Ba7AgGa5Se15 (space group P31c) by HSE06 => calculated E_gap 3.04 eV
Cu16ScAl15Se24S8 (space group P1) by B3LYP => calculated E_gap 2.70 eV
pauflerite (vanadyl sulfate) by r2SCAN+U => calculated E_gap 1.79 eV
silver thiocyanate (space group R3m) by r2SCAN => calculated E_gap 2.58 eV [experiment: AgSCN (C2/c): band gap 3.4 eV (powder, nanostructure, diffuse reflectance)]
Tl2PbCr2O8 (space group R-3m) by HSE06 => calculated E_gap 2.94 eV
LiSiF5 (space group P-1) by GW (G0W0 from r2SCAN) => calculated E_gap 13.61 eV
scheelite-type barium molybdate (space group I4_1/a) by HSE06 => calculated E_gap 5.73 eV [experiment: optical gap 4.43 eV (at an unstated temperature, by optical absorption, on a single crystal)]
Cs2Pb2Te3 (space group C2/c) by r2SCAN+rVV10 => calculated E_gap 0.95 eV
Ge3TeSe2 (space group Cm) by HSE06 => calculated E_gap 0.65 eV
IrBe4Al (space group F-43m) by r2SCAN+rVV10 => calculated E_gap 0.87 eV
Lu2O2S (space group P-3m1) by HSE06 => calculated E_gap 4.19 eV [experiment: band gap 4.48 eV (powder, diffuse reflectance)]
BeGeN2 (space group Pna2_1) by HSE06 => calculated E_gap 5.03 eV [experiment: BeGeN2 (Pmc21): band gap 4.9 eV (powder, diffuse reflectance)]
HgBeTe2 (space group I-42d) by HSE06 => calculated E_gap 1.91 eV
monoclinic GaTe (space group C2/m) by DD-r2SCANH with spin-orbit coupling => calculated E_gap 1.78 eV [experiment: band gap 1.66 eV (298 K)]
AgCdInS3 (space group Pna2_1) by HSE06 => calculated E_gap 1.73 eV
CaZrGeO5 (space group P-1) by r2SCAN => calculated E_gap 4.53 eV
cesium metatitanate (space group Cmcm) by HSE06 => calculated E_gap 5.01 eV
Ag2MgGeO4 (space group I-4) by HSE06 => calculated E_gap 1.98 eV
Na3SrMnN3 (space group R-3) by HSE06 => calculated E_gap 2.18 eV
GaAl(PO4)2 (space group C2) by HSE06 => calculated E_gap 6.97 eV
Ga4V2O9 (space group P-3c1) by HSE06 => calculated E_gap 2.49 eV
AgMg2GaSe4 (space group I-42m) by r2SCAN+rVV10 => calculated E_gap 1.99 eV
Sc2Zr5O13 (space group R3) by HSE06 => calculated E_gap 5.45 eV
K3YSi2O7 (space group P63/mmc) by HSE06 => calculated E_gap 5.18 eV
Ag4Cd3Sn2Se9 (space group P1), no spin by r2SCAN+rVV10 => calculated E_gap 0.00 eV
Ti5Sn2C3 (space group R-3m) by r2SCAN+rVV10 => calculated E_gap 0.00 eV
silver sulfide (space group Cmcm) by DD-r2SCANH with spin-orbit coupling => calculated E_gap 2.21 eV [experiment: Ag2S (P21/c): band gap 1.06 eV]
Ag2HgGeS4 (space group Pc) by r2SCAN => calculated E_gap 0.85 eV
FeAl15Sb12As4 (space group R3m) by HSE06 => calculated E_gap 0.90 eV
Y2AgSe (space group Cmcm) by r2SCAN => calculated E_gap 0.00 eV
forsterite (magnesium orthosilicate), no spin by r2SCAN+rVV10 => calculated E_gap 5.67 eV [experiment: Mg2SiO4 (forsterite, Pnma): band gap 8.7 eV (300 K, normal-incidence specular reflectance)]
NaAlSe2 (space group I4/mcm) by HSE06 => calculated E_gap 3.21 eV